formula & symmetry & system & functional & result & experimental value \\
\hline
Na4AgCl5 & R-3m & (11-20) surface, 5.9 Å film & DFT (PBEsol) & calculated smallest valence-to-conduction band gap at the same k-point 2.622 eV & - \\
Cu$_2$CdGeS$_3$Se & Cm, #8 & (010) face, film thickness 3.9 Å & HSE06 hybrid DFT & calculated smallest valence-to-conduction band gap at the same k-point 2.929 eV & - \\
Sr$_2$CdTeO$_6$ & C2/m, #12 & (010) face, film thickness 5.7 Å & HSEsol & calculated smallest valence-to-conduction band gap at the same k-point 2.638 eV & bulk Sr2CdTeO6 (P21/c): band gap 3.8 eV (powder, diffuse reflectance) \\
MgV2O2F8 & C2/m & sheet, 2 layers & HISS & calculated smallest valence-to-conduction band gap at the same k-point 6.427 eV & - \\
chalcopyrite BeGeN$_2$ & - & (110) face, film thickness 5.9 Å & HSE06 hybrid DFT & calculated smallest valence-to-conduction band gap at the same k-point 3.438 eV & bulk BeGeN2 (Pmc21): band gap 4.9 eV (powder, diffuse reflectance) \\
LiSrP & P-6m2, #187 & (11-20) face, film thickness 8.5 Å & HSE06 hybrid DFT & calculated smallest valence-to-conduction band gap at the same k-point 1.009 eV & - \\
double perovskite Sr$_2$InNbO$_6$ & P2$_1$/c, #14 & - & HISS & calculated smallest valence-to-conduction band gap at the same k-point 6.345 eV & - \\
SrTcO3 & C2/m & (100) surface, 6.1 Å film & HISS & calculated smallest valence-to-conduction band gap at the same k-point 2.431 eV & - \\
Cu$_2$CdSiSSe$_3$ & Cm, #8 & - & r2SCAN meta-GGA & calculated smallest valence-to-conduction band gap at the same k-point 0.918 eV & - \\
RbSrSb & P4/nmm, #129 & (100) face, film thickness 5.6 Å & HSE06 hybrid DFT & calculated smallest valence-to-conduction band gap at the same k-point 1.252 eV & - \\
RhNbO$_4$ & P2/c, #13 & - & HSE06 hybrid DFT & calculated smallest valence-to-conduction band gap at the same k-point 2.203 eV & - \\
B1 silver(I) chloride & - & - & DFT-LDA & calculated smallest valence-to-conduction band gap at the same k-point 2.755 eV & smallest direct gap 5.15 eV (single crystal, direct transition at zone centre) \\
Na2TlNbO4 & I-42m & (100) surface, 5.9 Å film & HSE06 hybrid DFT & calculated smallest valence-to-conduction band gap at the same k-point 3.981 eV & - \\
RbZnP & P-6m2, #187 & - & HSE06 hybrid DFT & calculated smallest valence-to-conduction band gap at the same k-point 1.433 eV; hole eff. mass (directional harmonic avg.) 0.268 m_e & - \\
Li$_2$InSbSe$_4$ & I-4m2, #119 & (100) face, film thickness 11.1 Å & HSE06 hybrid DFT & calculated smallest valence-to-conduction band gap at the same k-point 0.750 eV & - \\
ordered Cd$_{0.75}$Hg$_{0.25}$Se & Pmn2$_1$, #31 & (010) face, film thickness 14.9 Å & HISS & calculated smallest valence-to-conduction band gap at the same k-point 1.878 eV & - \\